When Ir1 Rh1 Ta1 Zn1 (I-4m2, no. 119) is calculated with DFT-PBEsol, the E_form is -0.58 eV/atom.

We ran DFT (r2SCAN) on zincblende MgSe (+1.5% biaxial strain in the (001) plane) and found that its lowest optical phonon frequency at Γ (imaginary shown as negative) is 264.0 cm^-1, its orientationally averaged electronic relative permittivity εr,∞ is 4.244, its static refractive index n(0) averaged over directions is 2.060 and its birefringence Δn (ne − no) is -0.007. When unstrained MgSe (phase not stated) is measured, the refractive index is 2.42 (at 589 nm). When unstrained MgSe (rock salt, Fm-3m) is measured, the electronic permittivity is 5.9.

We ran MACE-MPA-0 (machine-learned potential) on Cl2 Fe2 O1 S2 Sr2 (I4/mmm, no. 139) (+2% uniaxial strain along [001]) and found that its lowest optical phonon frequency at Γ (imaginary shown as negative) is -42.34 cm^-1.

We ran DFT (r2SCAN) on ordered Pt4NiZn0.5Hg0.5 (I4/mmm, no. 139) and found that its E_form is -0.15 eV/atom.

When LaFBr2 (P63/mmc) (+1.5% uniaxial strain along [11-20]) is calculated with r²SCAN+rVV10, the calculated Eg (direct) is 4.083 eV.

When In5Ga2P3Bi4 (R3m) is calculated with hybrid DFT (HSE06), the volume per atom is 31.0 Å³/atom.

When Au2 In1 Sb1 (Pm, no. 6) (-0.75% uniaxial strain along [010]) is calculated with DFT (r2SCAN) (remark: without LO-TO splitting), the highest-frequency Γ mode without LO–TO splitting is 142 cm^-1.

When In6 Ti1 (Fm-3m, no. 225) (on the lattice of ZrIn6) is calculated with DFT-PBEsol, the calculated Eg is 0.00 eV.

When N1 V2 Zr1 (P4/nmm, no. 129) is calculated with DFT-PBEsol, the resistivity ρ at 300 K is 48.8 uOhm cm.

When Ba1 Hf2 O6 Pb1 (Imm2, no. 44) is calculated with r²SCAN+rVV10, the E_form is -3.27 eV/atom.

When ordered Cd0.75Hg0.25SbAs0.5P0.5 (Cm, no. 8) is calculated with DFT (r2SCAN), the mean As–neighbor distance (6 nearest neighbors) is 2.838 Å and the mean P–neighbor distance (6 nearest neighbors) is 2.778 Å.

We ran hybrid DFT (HSE06) on Cu1 Ti4 (I4/m, no. 87) and found that its mean density of states in a window of roughly ±0.2 eV centred on EF is 1.000 states/eV per atom.

We ran DFT-PBEsol on ZnGa2GeN4 (Pm) (on the lattice of ZnAl2GeN4) and found that its calculated Eg (direct) is 1.123 eV. In the lab, unstrained ZnGa2GeN4 (alloy, P63mc) shows a band gap of 3.02 eV.

When B1 Se1 (R-3m, no. 166) (+1% biaxial strain in the (0001) plane) is calculated with HSE06+D3(BJ), the calculated Eg is 2.56 eV.

When Co1 Ir7 (Fm-3m, no. 225) is calculated with DFT-PBEsol, the total magnetic moment per atom is 0.31 Bohr magnetons per atom.

We ran DFT (r2SCAN) on Au2 Rb2 Te4 Th1 (C2/m, no. 12) and found that its volume per atom is 36.6 Å³/atom.

When TiGeP2O (Cc) is calculated with WC (remark: doubtful: this method may have relaxed the cell to another structure than the given one), the harmonic mean of the directional hole effective masses is 0.326 m_0.

When Al1 B1 N2 (Pm, no. 6) (at 5 GPa) is calculated with r²SCAN+rVV10, the volume per atom is 9.0 Å³/atom.

We ran rVV10 on Hf3 S4 Se2 (Cm, no. 8) and found that its E_form is -1.55 eV/atom.

When ordered Hg0.5Cd0.5Se0.5Te0.25S0.25 (P1, no. 1) is calculated with PET-OMat-S+D3(BJ) (machine-learned potential), the volume per atom is 29.5 Å³/atom.

We ran DFT-PBEsol on Ba3 O3 Sr1 (R3m, no. 160) and found that its incompressibility is 37 GPa.

When Cd1 S1 (I4/m, no. 87) is calculated with hybrid DFT (HSE06) (remark: without LO-TO splitting), the highest-frequency Γ mode without LO–TO splitting is 337 cm^-1. When Cd1 S1 (F-43m) is measured, the highest zone-centre phonon is 246 cm⁻¹ (film, 4.1 nm, 100 K, in situ resonant Raman).

We ran HISS on B1 Ca1 Cu2 Zn2 (P4/mmm, no. 123) (on the lattice of CaRu2Zn2B) and found that its mean density of states in a window of roughly ±0.2 eV centred on EF is 0.214 states/eV per atom.

We ran DFT (r2SCAN) on ordered InP0.2As0.6Sb0.2 (R3m, no. 160) and found that its crystallographic density Dx is 5.405 g/cm3, its mean nearest-neighbour (NN) spacing is 2.638 Å, its a is 4.354 Å, its cell parameter along the c axis is 53.42 Å and its average distance from the In site to its 4 nearest neighbors is 2.670 Å.